First-principles data

Calculations on BeB2O4 [Cc] with r2SCAN, Reuss's bound at 300 K yield a Reuss bulk modulus at 300 K by r2SCAN of 240.1 GPa. Calculations on the (210) surface of LaPt4Ag [F-43m] with r²SCAN yield a surface energy of 1.6 J/m2. Calculations on FeAl(BO3)2 [R-3] (temperature: 300, grain: 20) with r2SCAN+U yield a share of the heat-carrying phonons' scattering that is by four-phonon collisions at 300 K by the Boltzmann equation in r2SCAN+U of 3.0 % and a free path beyond which half of the heat is carried at 300 K by the Boltzmann equation in r2SCAN+U of 46.1 nm. Calculations on YbYHf2Si8C3N11 [P1] (temperature: 300) with HSE06 yield a lattice thermal conductivity along c at 300 K by the Boltzmann equation in HSE06 of 2.48 W/(m K). Calculations on Tm2Mo2O7 [I41/a] with r2SCAN+U yield a shear modulus of 97 GPa and a Young's modulus of 250 GPa. Calculations on KAu [Fm-3m] with r2SCAN+rVV10 yield an electron mass in the lightest direction of 0.32 mₑ, an electron mass in the heaviest direction of 0.32 mₑ, an electrons' distance to the next band at their edge of 3.57 eV, an electrons' least distance to the next band, among the states near their edge of 3.27 eV, a distance from the electrons' edge to the other spin's of 0.00 eV and a hole mass in the lightest direction of 1.98 mₑ. Calculations on WMoS4 [Pmmn] with HSE06+D3 yield a calculated least direct gap of 1.98 eV, a density of 6.76 g/cm³ and an energy above competing phases of -2 meV/atom. In experiments on WMoS4 (alloy, P63/mmc), the smallest direct gap is 1.85 eV (photoluminescence). With r²SCAN, we obtain for WO3 [P21] a formation energy of -2.3 eV/atom. As measured, WO3 (P21/c) has a formation enthalpy of -201.45 kcal/mol (298 K, yellow form). With r2SCAN+rVV10, we obtain for the (110) surface of MgAl2SiAs4 [I-4] (remark: may be polar) a surface energy of 0.9 J/m2. With r²SCAN, we obtain for Pd3Se2 [R32] a shear modulus of 33 GPa and a Young's modulus of 89 GPa. With HSE06, we obtain for GeSi3C4 [P-4m2] a calculated band gap of 2.2 eV. With Boltzmann equation in r2SCAN, we obtain for BaSiI [I-4] (temperature: 300) a mean lattice thermal conductivity in r2SCAN at 300 K of 0.27 W/(m K), a lattice thermal conductivity in its worst direction at 300 K by the Boltzmann equation in r2SCAN of 0.26 W/(m K), a ratio of the best direction's lattice thermal conductivity to the worst's at 300 K by the Boltzmann equation in r2SCAN of 1.11, a mean width of the phonons, as a share of their frequency, at 300 K by the Boltzmann equation in r2SCAN of 5.43 % and a share of the lattice thermal conductivity that is tunnelling between modes at 300 K by the Boltzmann equation in r2SCAN of 32.37 %. With HSE06, we obtain for Zn3V2O8 [R-3m] a calculated band gap of 4.5 eV. Measurements on Zn3V2O8 (Cmce) find a band gap of 2.96 eV (powder, UV-vis absorption edge with integrating sphere). With r²SCAN, we obtain for the (20-21) surface of Cu3Ga [P63/mmc] a work function of 4.8 eV. Calculations on Y2Au2In [P4/mbm] with r²SCAN yield a resistivity at 300 K of 43 μΩ cm. With r²SCAN, we obtain for Tl2GaAlTe4 [I-42m] a volume of 32 Å³/atom. Calculations on CdIn2SnP4 [I-4] with DD-r2SCANH with spin-orbit coupling yield a calculated band gap of 1.2 eV. With HSE06+D3, we obtain for CuSi2BP4 [I-42m] a formation energy of -0.3 eV/atom. With r²SCAN, we obtain for Rb2TiIr2WO12 [Cm] a volume of 15 Å³/atom. With HSE06, we obtain for SrIn2SnO6 [R3] a volume of 13 Å³/atom. Calculations on Cd2NiMnO4 [P2/c] with r2SCAN+U yield a magnetic moment of 0.0 μB/atom. Calculations on CaNiCo2O6 [P-31m] with DD-r2SCANH yield a calculated band gap of 2.8 eV. With Boltzmann equation in r2SCAN, we obtain for rock-salt MgS (temperature: 300) a mean lattice thermal conductivity at 300 K by the Boltzmann equation in r2SCAN of 16.96 W/(m K), a lattice thermal conductivity in r2SCAN at 300 K in the worst direction of 17.0 W/(m K), a ratio of the best direction's lattice thermal conductivity to the worst's at 300 K by the Boltzmann equation in r2SCAN of 1.00, a mean width of the phonons, as a share of their frequency, at 300 K by the Boltzmann equation in r2SCAN of 1.34 % and a share of the lattice thermal conductivity that is tunnelling between modes at 300 K by the Boltzmann equation in r2SCAN of 1.20 %. With r2SCAN+rVV10, we obtain for Na3Ba2SrTi3Ta3O18 [P3m1] a density of 6.32 g/cm³, an energy above competing phases of 28 meV/atom and a cohesive energy of 6.55 eV/atom. Calculations on the (010) surface of C49 TiSi2 [Cmcm] with r2SCAN+rVV10 yield a surface energy of 2.0 J/m2. Calculations on AlAsO4 [P3221] with HSE06 yield a calculated band gap of 6.3 eV. Calculations on Ca2Sb2O7 [Imma] with G0W0 with spin-orbit coupling yield a calculated band gap of 4.7 eV. Measurements on it find a band gap of 4.5 eV (orthorhombic, powder, UV-vis diffuse reflectance). Calculations on CuPdO2 [Pmna] (temperature: 300) with Boltzmann equation in PET-MAD, on a structure that the potential relaxed and DFT didn't yield a mean lattice thermal conductivity at 300 K by the Boltzmann equation in a learned potential of 35.61 W/(m K), a lattice thermal conductivity in its best direction at 300 K by the Boltzmann equation in a learned potential of 37.78 W/(m K), a lattice thermal conductivity in its worst direction at 300 K by the Boltzmann equation in a learned potential of 32.05 W/(m K), a ratio of the best direction's lattice thermal conductivity to the worst's at 300 K by the Boltzmann equation in a learned potential of 1.18, a mean lattice thermal conductivity with one isotope of each element at 300 K by the Boltzmann equation in a learned potential of 37.17 W/(m K) and a mean width of the phonons, as a share of their frequency, at 300 K by the Boltzmann equation in a learned potential of 0.90 %. Calculations on Sr2ScVO6 [Fm-3m] with r2SCAN+rVV10 yield a formation energy of -3.3 eV/atom. With r2SCAN+rVV10, we obtain for the (100) surface of CsSrAsSe4 [P212121] a surface energy of 0.3 J/m2. With r²SCAN, we obtain for SrIr2O4 [P21/m] a magnetic moment of 0.0 μB/atom. With r²SCAN, we obtain for Mg2CoH6 [P42/mnm] a density of 2.49 g/cm³, an energy above competing phases of 162 meV/atom, a cohesive energy of 2.57 eV/atom and a states at Fermi level of 0.15 per eV per atom.